Compound & Space group & System & Functional & Remark & Result & observed \\
\hline
AuInPd$_4$ & Cmmm & - & r²SCAN+rVV10 & - & calculated band-gap energy 0.0 eV & - \\
HfPt$_2$Se$_4$Te$_2$ & Cm & - & vdW-DF-C09 & - & D(E) averaged from about 0.2 eV below to about 0.2 eV above E$_F$ 0.178 states/eV per atom & - \\
FGeO$_3$PbTl & P-6m2 & - & GW (G0W0@r²SCAN) & - & calculated band-gap energy 4.0 eV & - \\
W & I4/mmm & - & HSE & - & V/N 16 A^3/atom & W (Im-3m): volume = 15.85 Å³/atom (298 K, diffraction) \\
As$_2$Sc$_3$Se & P-3m1 & +1.5% uniaxial strain along [11-20], other dimensions held & PET-OMat-S (machine-learned potential) & - & energy relative to the unstrained structure 2.036 meV per atom; tension-positive uniaxial stress 2.088 GPa & - \\
CSc$_2$Sr$_4$ & I4$_1$/amd & at 3 GPa & GGA-PBEsol & - & D(E) averaged from about 0.4 eV below to about 0.4 eV above E$_F$ 1.926 states/eV per atom & - \\
Au$_5$W & P-62m & - & GGA-PBEsol & - & V/N 17 A^3/atom & - \\
SiTe$_4$Zn$_2$ & I-42m & - & r²SCAN & - & calculated band-gap energy 1.6 eV & - \\
Ag$_2$VZn$_5$ & I4/mmm & on the lattice of VAu5Ag2 & HSEsol & - & magnetic moment per atom 0.2 μB per atom & - \\
Zr2MoCoIr2Si3 & Amm2 & - & GGA-PBEsol & - & magnetic moment per atom 0.0 μB per atom & - \\
GeLi$_2$S$_4$Sn & Cm & - & r²SCAN & - & E$_{form}$ -0.9 eV atom⁻¹ & - \\
Pb2Hg4SSe5 & P3m1 & - & HSE & - & calculated direct band gap 0.582 eV & - \\
AlBiS & Cmc2$_1$ & - & PET-OMat-S (machine-learned potential) & without LO-TO splitting & highest-frequency Γ mode without LO–TO splitting 414 cm-1 & - \\
murdochite-type Mg$_6$MnO$_8$ & - & -0.5% uniaxial strain along [001] & PBEsol+DMFT & - & maximum dynamically screened moment of a d shell in the paramagnetic state 2.989 Bohr magnetons; largest instantaneous d-shell moment m$_{inst}$ 3.191 Bohr magnetons & - \\
VTiTaO6 & P42nm & - & PET-OMat-S (machine-learned potential) & - & lowest zone-center optical phonon frequency (negative if imaginary) 12.51 cm-1 & - \\
Cu$_2$GeMnS$_4$ & I-42m & - & WC & - & highest spin moment of any atom 4.353 Bohr magnetons & Cu2GeMnS4 (Pmn21): ordered moment = 4.3 μB (for Mn, neutron diffraction) \\
rock-salt GaTe & Fm-3m & +0.5% uniaxial strain along [110] & GGA-PBEsol & - & V/N 24 A^3/atom & unstrained GaTe (C2/m): volume = 29.94 Å³/atom (diffraction) \\
BiLi$_3$Se$_4$ & Cmmm & - & GGA-PBEsol & - & theoretical density 5.559 g/cm³; average nearest-neighbor distance ⟨d$_{NN}$⟩ 2.744 angstrom; a 6.318 angstrom; unit cell dimension b 11.13 angstrom; c-axis lattice parameter 4.634 angstrom; mean first-shell distance at the Li site 2.758 angstrom & - \\
As$_2$Ba$_2$Cd$_2$O & I4/mmm & - & DFT-LDA & doubtful: it includes the strain energy of another functional's geometry & E$_{form}$ -1.1 eV atom⁻¹ & - \\
AuGeInS$_2$Se$_2$ & C2 & -1.6% uniaxial strain along [100] & GGA-PBEsol & - & hole effective mass (harmonic mean over directions) 0.183 m_0; energy relative to the unstrained structure 1.767 meV per atom; tension-positive uniaxial stress -1.447 GPa & - \\
Au$_2$HgSSe$_3$Si & Cm & - & DFT-LDA & doubtful: it includes the strain energy of another functional's geometry & E$_{form}$ -0.1 eV atom⁻¹ & - \\
Se$_{10}$Sn$_3$V$_2$ & P-3m1 & at 2 GPa & rVV10 & - & magnetic moment per atom 0.2 μB per atom & - \\
GePt$_2$V & I4/mmm & - & PET-OMat-S (machine-learned potential) & not the ground state & V/N 15 A^3/atom & - \\
Bi$_2$Pt & C2/m & - & GGA-PBEsol & - & K$_0$ 69 GPa & - \\
Hg$_2$PdTi & P4/mmm & - & TPSS & not the ground state & magnetic moment per atom 0.4 μB per atom & - \\
Co$_3$CuO & Pm-3m & - & PET-OMat-S (machine-learned potential) & - & VRH shear modulus G 24.58 GPa; VRH-averaged elastic modulus E 67.02 GPa; elastic tensor component C$_{11}$ 129.6 GPa; elastic tensor component C$_{12}$ 57.79 GPa; elastic tensor component C$_{44}$ 18.99 GPa; polycrystalline Poisson's ratio ν (Hill average) 0.363 & - \\
CuNiO2 & R-3m & - & r²SCAN & - & D(E) averaged from about 0.2 eV below to about 0.2 eV above E$_F$ 0.447 states/eV per atom; average Fermi velocity 2.584 10⁵ m/s; spin polarisation near the Fermi level 99.98 %; highest spin moment of any atom 1.079 Bohr magnetons & - \\
FeIr8 & I4/mmm & +2% biaxial strain in the (001) plane & GGA-PBEsol & - & magnetic moment per atom 0.2 μB per atom & - \\
BaPdSn$_2$ & Pnma & - & PET-OMAD-S (machine-learned potential) & - & E$_{form}$ -0.6 eV atom⁻¹ & - \\
AgBrMg$_2$O$_6$ & R3 & - & HSE03 & - & calculated band-gap energy 0.0 eV & - \\
ZrNb2Al4 & I4/mmm & - & SG4 & - & power reflection coefficient at 589 nm 52.31 %; optical constant n at 589 nm 3.578; absorption index k at 589 nm 3.008; optical constant n at 193 nm 1.747; absorption index k at 193 nm 2.817 & - \\
BaHfLi$_2$Se$_4$ & I-42m & - & DFT-LDA & - & hole effective mass (harmonic mean over directions) 0.744 m_0 & - \\